Calculated properties

## C₈H₁₈F₆O₆P₂S₂ [#166]
r2SCAN+rVV10 results
volume: 10 Å³ per atom
measured: volume 10.43 Å³/atom (213 K, diffraction)